Simulation summary

Task: estimate the PBEsol result for a (112̄0)-oriented surface of trigonal CuLuNI (space group No. 156) (3.7 Å film).
Answer: calculated Eg 1.75 eV

In experiments on the (110) surface of InSb (F-43m), the ionisation energy is 4.77 eV (single crystal, (110) face, 300 K, p-type, 5e14 cm-3, photoelectric emission).
Task: estimate the PBEsol result for the (110) surface of zinc-blende InSb (space group F-43m) (9.2 Å film).
Answer: ionisation energy 4.58 eV

Q: What does PET-MAD-S 1.6 (machine-learned potential) give for trigonal GaIn₃As₂Sb₂ (space group No. 156) (remark: doubtful: the cell and its end members may not have kept one structure)?
A: The enthalpy of mixing ΔH_mix from the P3m1 end members Ga₂AsSb and In₂AsSb is -4.894 meV atom⁻¹.

Q: What does PBE give for a tin atom occupying an indium lattice site (Sn_In) (site 2 of 2) in rhombohedral GaIn₂ScO₆ (space group No. 146) (1 in 8)?
A: The a is 5.409 Å, the unit-cell parameter c is 14.38 Å, the average of the 6 shortest interatomic distances from the doping site is 2.181 Å and the lattice volume change on a per-atom basis is 0.706 %.

Task: estimate the PBE+rVV10L result for a (110)-oriented surface of orthorhombic SnTiS₄ (space group No. 74) (5.1 Å film) (remark: doubtful: it includes the strain energy of another functional's geometry).
Answer: γ_surf 0.40 J/m2

Q: What does PBEsol give for cubic Zn₄SeS₃ (space group No. 215)?
A: The calculated largest energy gap near the Fermi level is 1.793 eV and the calculated HOMO-LUMO energy gap ΔEHL is 1.793 eV.

Q: What does AM05 give for neutral antisite cobalt on the zinc sublattice (Co_Zn) in trigonal ZnCo₃Si₅ (space group No. 156) (36-atom cell, from the pure elements) (remark: doubtful: it includes the strain energy of another functional's geometry)?
A: The defect formation enthalpy ΔHf is 0.12 eV.

Task: estimate the r²SCAN result for the (010) surface of In4AlAs5 (space group Cm) (6.5 Å film) (remark: doubtful: it includes the strain energy of another functional's geometry).
Answer: γ_surf 0.66 J/m2

Task: estimate the PET-MAD-S 1.6 (machine-learned potential) result for GeSn7 (space group P-43m).
Answer: average volume per atom 33.9 Å³/atom

Task: estimate the r²SCAN result for tetragonal Al₃Ru₃Ti₂ (space group No. 115).
Answer: density of states within about 0.4 eV of the Fermi energy 0.551 states/eV per atom

Q: What does PBEsol give for the (110) surface of Li9Al4 (space group P-1) (8.7 Å film)?
A: The density of states within about 0.2 eV of the Fermi energy is 0.438 states/eV per atom.

In the lab, PbBi2Te4 (R-3m) shows a = 4.438, c = 41.775 Å (powder X-ray diffraction).
Q: What does rVV10 give for rucklidgeite (PbBi2Te4) (space group R-3m)?
A: The a is 4.535 Å and the unit-cell parameter c is 42.54 Å.

Task: estimate the PBE+D3(BJ) result for a neutral vacancy on the lead sublattice (V_Pb) in a sheet of CdPbTe₂ (36-atom cell, from the pure elements) (remark: doubtful: it includes the strain energy of another functional's geometry).
Answer: defect formation enthalpy ΔHf 0.18 eV

Task: estimate the HSEsol result for trigonal SnHfS₄ (space group No. 156).
Answer: calculated largest energy gap near the Fermi level 1.920 eV and calculated HOMO-LUMO energy gap ΔEHL 1.920 eV

Task: estimate the PBEsol result for a carbon atom occupying a nitrogen lattice site (C_N) (site 3 of 5) in trigonal Al₃Ga₃N₅P (space group No. 156) (1 in 15).
Answer: density of states within about 0.4 eV of the Fermi energy 0.039 states/eV per atom

Q: What does PBEsol give for a (112̄0)-oriented surface of trigonal AlCuAg (space group No. 156) (4.2 Å film)?
A: The mean distance to the closest neighbouring atom is 2.531 Å, the slab thickness d between the centres of the outermost atoms is 2.888 Å and the minimum nearest-neighbour distance is 2.388 Å.